Calculated properties

* Cs2Tl3I7 (space group Amm2, #38): DFT-HSE06 calculated min. direct gap 1.02 eV
* Ba2NiSbO6 (space group R-3m, #166): DFT-r2SCAN calculated min. direct gap 1.22 eV
* Mg5SiAs2 (space group I-4m2, #119): DFT-HSE06 calculated min. direct gap 1.50 eV
* Cr2TaWO8 (space group Imm2): DFT-HSE06 calculated min. direct gap 1.67 eV
* Y4N2SeS2 (space group C2/m, #12): DFT-HSE06 calculated min. direct gap 2.34 eV
* Au4I3Cl (space group Pmm2, #25): DFT-HSE06 calculated min. direct gap 2.65 eV
* Hf2WO7 (space group C222_1, #20): DFT-PBE calculated min. direct gap 2.50 eV
* In2ZrF6 (space group P-3m1, #164): DFT-HSE06 calculated min. direct gap 2.76 eV
* LiSrBi (space group Pnma, #62): DFT-PBE calculated min. direct gap 0.62 eV
* Bi2SiO4Cl2 (space group C2/c, #15): DFT-HSE06 calculated min. direct gap 4.20 eV
* LaZnNS (space group R3m, #160): DFT-HSE06 calculated min. direct gap 3.72 eV, crystallographic density D_x 5.25 g/cm^3
* MgSn2F6 (space group P21/c): DFT-HSE06 calculated min. direct gap 5.05 eV
* BiCuP2Se6 (space group P-31c, #163): DFT-HSE06 calculated min. direct gap 1.79 eV [experiment: band gap 1.2 eV (powder, 295 K, diffuse reflectance)]
* NaP (space group P2_12_12_1, #19): DFT-HSE06 calculated min. direct gap 1.61 eV
* Li5NI2 (space group Immm): DFT-HSE06 calculated min. direct gap 3.55 eV
* Rb2Bi2SnS6 (space group P-3, #147): DFT-HSE06 calculated min. direct gap 2.43 eV
* BaMg5Sb4 (space group Pmmn, #59): DFT-r2SCAN calculated min. direct gap 0.97 eV
* RbTlCl2 (space group Pmma, #51): HSEsol calculated min. direct gap 3.51 eV, calculated band gap with SOC 3.22 eV, crystallographic density D_x 4.90 g/cm^3, ΔE vs. competing phases 29 meV per atom
* Li2ZrN2 (space group P-3m1): DFT-r2SCAN calculated min. direct gap 2.80 eV
* Rb4MoO4(O2) (space group P1, #1): DFT-HSE06 calculated min. direct gap 2.82 eV
* Al3SiO5N (space group P1, #1): DFT-HSE06 calculated min. direct gap 6.52 eV
* CaC2-II (space group C2/c, #15): DFT-HSE06 calculated min. direct gap 4.02 eV, crystallographic density D_x 2.20 g/cm^3, ΔE vs. competing phases 95 meV per atom [experiment: density 2.17 g/cm³ (II, X-ray density)]
* Cu2ZnTiS4 (space group Pma2, #28): DFT-HSE06 calculated min. direct gap 2.85 eV
* AgI7Br2 (space group C2, #5): DFT-HSE06 calculated min. direct gap 1.72 eV
* NaPF6 (space group P63/m): DFT-HSE06 calculated min. direct gap 9.92 eV
* Hg4AsI5 (space group Cmce, #64): DFT-HSE06 calculated min. direct gap 1.83 eV
* Li2Co3F8 (space group P4_332, #212): r2SCAN+U calculated min. direct gap 3.81 eV
* Cu2CdSiSe4 (space group I-42m, #121): HSEsol calculated min. direct gap 1.55 eV, crystallographic density D_x 5.53 g/cm^3, ΔE vs. competing phases -22 meV per atom
* Na2NiAlO4 (space group P2/m, #10): r2SCAN+U calculated min. direct gap 0.56 eV
* NbF4 (space group I4/mmm): DFT-r2SCAN calculated min. direct gap 1.17 eV
* LuSCl (space group P21/c): DFT-HSE06 calculated min. direct gap 3.90 eV
* LiBeN (space group Pnma, #62): DFT-r2SCAN calculated min. direct gap 2.23 eV